Calculated properties

Measurements on Sb (Pm-3m) find a volume of 31.55 Å³/atom (diffraction). Within MS2, simple cubic antimony is found to have a cell volume per atom of 28 Å³ per atom.
Within MACE-MPA-0 (machine-learned potential), NiPdRh4S8 in F-43m (at 3 GPa) is found to have a cell volume per atom of 17 Å³ per atom.
Ag2FLi2P in P4mm, no. 99 (at a pressure of 10 GPa) was studied in DFT (r2SCAN), where its cell volume per atom equals 13 Å³ per atom.
Al3InO6 in R-3, no. 148 was studied in r2SCAN+D3(BJ)-ATM, where its cell volume per atom equals 9 Å³ per atom.
LuNbO4 in P21 was studied in PW91, where its cell volume per atom equals 12 Å³ per atom.
Within PBE+D3(BJ), Mo3S8W in P-6m2, no. 187 (+1.5% strain applied along the [11-20] axis) is found to have a cell volume per atom of 17 Å³ per atom.
MgMnF4 in P4/mmm was studied in DFT-PBE, where its cell volume per atom equals 11 Å³ per atom.
Within DFT-PBEsol, NbO8Ru2Ti in Cmmm, no. 65 (remark: doubtful) is found to have a cell volume per atom of 11 Å³ per atom.
N4TiZr3 in Imma, no. 74 was studied in DFT-PBEsol, where its cell volume per atom equals 11 Å³ per atom.
Within GFN1-xTB (tight binding), 3R-MoSSe (+2% strain applied along the [11-20] axis) is found to have a cell volume per atom of 19 Å³ per atom.
Within DFT-PBEsol, NaO4W2 in Fd-3m, no. 227 (at a pressure of 3 GPa) is found to have a cell volume per atom of 12 Å³ per atom.
MgO7Zn6 in Imm2, no. 44 (+2% (001) biaxial strain) was studied in MACE-MPA-0 (machine-learned potential), where its cell volume per atom equals 12 Å³ per atom.
Within vdW-DF-cx, GaInN2 in P3m1, no. 156 is found to have a cell volume per atom of 14 Å³ per atom.
Cr7O12Pt in R-3, no. 148 was studied in PBE+U, where its cell volume per atom equals 10 Å³ per atom.
Within DFT (r2SCAN), MgSnO3 in R3c (at 5 GPa) is found to have a cell volume per atom of 11 Å³ per atom.
When NaBr (Fm-3m) is measured, the volume is 26.65 Å³/atom (305 K, diffraction). rock-salt sodium bromide in Fm-3m, no. 225 was studied in DFT (r2SCAN), where its cell volume per atom equals 26 Å³ per atom.